Ta2CuGa3 (space group P63/mmc, #194) by DFT (PBEsol) => bulk modulus B_0 182 GPa
In36TcTe18Se17 (space group P3m1, #156) by r2SCAN meta-GGA => bulk modulus B_0 21 GPa
La4Ru (space group C2/m, #12) by r2SCAN meta-GGA => bulk modulus B_0 26 GPa
AgCuZnSnTe4 (space group I-4, #82) by r²SCAN+rVV10 => bulk modulus B_0 50 GPa
HgWO4 (space group C2/c, #15) by r²SCAN+rVV10 => bulk modulus B_0 91 GPa [observed: bulk modulus = 72.7 GPa (powder, high-pressure X-ray diffraction to 16 GPa)]
BaLaCuS3 (space group Cmcm, #63) by r2SCAN meta-GGA => bulk modulus B_0 50 GPa
FeRu (space group Pm-3m, #221) by r2SCAN meta-GGA => bulk modulus B_0 231 GPa
Ta2Fe3Ga (space group P63/mmc) by r2SCAN meta-GGA => bulk modulus B_0 188 GPa
Nb3Rh7 (space group C2/m, #12) by r2SCAN meta-GGA => bulk modulus B_0 261 GPa
WSb2O6 (space group Fmm2, #42) by r²SCAN+rVV10 => bulk modulus B_0 65 GPa
CuB2C8N8 (space group C2/m, #12) by r²SCAN+rVV10 => bulk modulus B_0 22 GPa
AgAlSnS4 (space group P4322, #95) by r2SCAN meta-GGA => bulk modulus B_0 79 GPa
Ba2NbO4 (space group I4/mmm) by DFT (PBEsol) => bulk modulus B_0 124 GPa
Ni2Te4I (space group R-3m, #166) by r²SCAN+rVV10 => bulk modulus B_0 53 GPa
rocksalt LiBr by r2SCAN meta-GGA => bulk modulus B_0 28 GPa [observed: bulk modulus = 24.3 GPa (isothermal, static compression)]
Y4MgN3 (space group P63/mmc, #194) by r2SCAN meta-GGA => bulk modulus B_0 96 GPa
Y2Si4CN6 (space group P21/c, #14) by r2SCAN meta-GGA => bulk modulus B_0 180 GPa
tetragonal spinel Mn3O4 by r2SCAN meta-GGA => bulk modulus B_0 143 GPa [observed: bulk modulus = 137.4 GPa]
BiPt2Te3 (space group P-3m1) by r²SCAN+rVV10 => bulk modulus B_0 62 GPa
LaBN2 (space group P-1) by r²SCAN+rVV10 => bulk modulus B_0 133 GPa
Ca2Rh5B4 (space group Fmmm) by r2SCAN meta-GGA => bulk modulus B_0 171 GPa
SrMg2Cd9 (space group I41/amd) by DFT (PBEsol) => bulk modulus B_0 52 GPa
K2SnS2 (space group P21/c, #14) by r²SCAN+rVV10 => bulk modulus B_0 19 GPa
SrBi6V4O20 (space group P-1) by r²SCAN+U => bulk modulus B_0 50 GPa
Ni3O4 (space group Cmmm, #65) by r²SCAN+U+rVV10 => bulk modulus B_0 170 GPa
GdCu4In (space group F-43m, #216) by r2SCAN meta-GGA => bulk modulus B_0 113 GPa
CaSnSe2 (space group R-3m) by r2SCAN meta-GGA => bulk modulus B_0 52 GPa
Ca3PdAs2 (space group Pnma, #62) by r²SCAN+rVV10 => bulk modulus B_0 55 GPa
Ba2Cd (space group I4/mmm, #139) by r²SCAN+rVV10 => bulk modulus B_0 15 GPa
Al5Sb3Te3 (space group Pmm2, #25) by r²SCAN+rVV10 => bulk modulus B_0 41 GPa
FePd15Se32 (space group P-1, #2) by r2SCAN meta-GGA => bulk modulus B_0 54 GPa
HfTa2C2 (space group Immm) by DFT (PBEsol) => bulk modulus B_0 231 GPa